First-principles data

We ran DFT-PBEsol on LuRh2 Laves phase and found that its net spin moment is 0.00 μB/atom. When A15 vanadium-gallium is calculated with DFT (LDA), the net spin moment is 0.00 μB/atom. We ran PBE+U on MnBr2 [P-3m1] and found that its net spin moment is 1.67 μB/atom. When NiWO4 (nickel(II) tungstate) [P2/c] is calculated with rev-vdW-DF2 (remark: in its own antiferromagnetic order), the net spin moment is 0.00 μB/atom. We ran HSEsol on CeSn3 [Pm-3m] (remark: in its own antiferromagnetic order) and found that its net spin moment is 0.00 μB/atom. We ran MS2 on C15 HfV2 [Fd-3m] (remark: in its own antiferromagnetic order) and found that its net spin moment is 0.00 μB/atom. When B2 nickel titanium is calculated with optB86b-vdW, the net spin moment is 0.00 μB/atom. When GdPt2 [Fd-3m] is calculated with HSE06+D3 (remark: in its own antiferromagnetic order), the net spin moment is 0.00 μB/atom. Experimentally, it has a saturation moment per atom of 2.26 μB. When ScOs2 [P63/mmc] is calculated with DFT (LDA), the net spin moment is 0.00 μB/atom. We ran BLYP on MnPt (platinum manganese) [P4/mmm] (remark: in its own antiferromagnetic order) and found that its net spin moment is 0.00 μB/atom. We ran revTPSS on cubic spinel cadmium dichromium tetraoxide (remark: in its own antiferromagnetic order) and found that its net spin moment is 0.00 μB/atom. When ilmenite nickel titanium oxide is calculated with BLYP (remark: in its own antiferromagnetic order), the net spin moment is 0.00 μB/atom. As measured, NiTiO3 (R-3) has a saturation moment per atom of 0.446 μB (in a saturating field, 1.5 K, pulsed-field magnetisation). When GdRh2Si2 [I4/mmm] is calculated with optB86b-vdW (remark: in its own antiferromagnetic order), the net spin moment is 0.00 μB/atom. We ran DFT-PBE on cubic Laves phase HfMo2 and found that its net spin moment is 0.00 μB/atom. When 9R-barium ruthenium trioxide [R-3m] is calculated with HSEsol (remark: in its own antiferromagnetic order), the net spin moment is 0.00 μB/atom. In the lab, BaRuO3 (3C cubic perovskite, Pm-3m) shows a saturation moment per atom of 0.16 μB. We ran LAK on Co2Al5 [P63/mmc] and found that its net spin moment is 0.00 μB/atom. When Mn2ZnAs2 [P-3m1] is calculated with RPBE (remark: in its own antiferromagnetic order), the net spin moment is 0.00 μB/atom. When C40 TaSi2 [P6422] is calculated with B3LYP, the net spin moment is 0.00 μB/atom. When Heusler Co2MnGe is calculated with DFT-r2SCAN, the net spin moment is 1.25 μB/atom. Measurements on Co2MnGe (Fm-3m) find a saturation moment per atom of 1.23 μB (Heusler). When CoTa2O6 [P42/mnm] is calculated with HSE06+D3 (remark: D3 may have made this false; in its own antiferromagnetic order), the net spin moment is 0.00 μB/atom. When L21 Co2FeGa is calculated with PBE0, the net spin moment is 1.39 μB/atom. In experiments on it, the saturation moment per atom is 1.29 μB. When GdScS3 [Pnma] is calculated with RPBE (remark: in its own antiferromagnetic order), the net spin moment is 0.00 μB/atom. We ran r2SCAN+D4 on TiBr2 [P-3m1] (remark: in its own antiferromagnetic order) and found that its net spin moment is 0.00 μB/atom. We ran PBE0 on filled skutterudite CeRu4Sb12 and found that its net spin moment is 0.01 μB/atom. We ran r2SCAN+U on inverse spinel CuFe2O4 [Imma] and found that its net spin moment is 0.00 μB/atom. As measured, CuFe2O4 (inverse spinel) has a saturation moment per atom of 0.186 μB (0 K). When Rh2VSn [I4/mmm] is calculated with BLYP (remark: in its own antiferromagnetic order), the net spin moment is 0.00 μB/atom. When L21 Pd2TiIn is calculated with BLYP, the net spin moment is 0.00 μB/atom. When Mn7SiO12 [I41/acd] is calculated with HSE06+D3 (remark: D3 may have made this false), the net spin moment is 1.45 μB/atom. When Co4Nb2O9 [P-3c1] is calculated with RPBE (remark: in its own antiferromagnetic order), the net spin moment is 0.00 μB/atom. We ran r2SCAN+D4 on Mn3B4 [Immm] and found that its net spin moment is 1.00 μB/atom. We ran DFT-PBE on FeSiO3 (iron(II) metasilicate) [Pbca] (remark: in its own antiferromagnetic order) and found that its net spin moment is 0.00 μB/atom. When gupeiite (triiron silicide) is calculated with BLYP, the net spin moment is 1.27 μB/atom. Experimentally, it has a saturation moment per atom of 1.15 μB (D0_3, polycrystal, 300 K, MPMS magnetometry).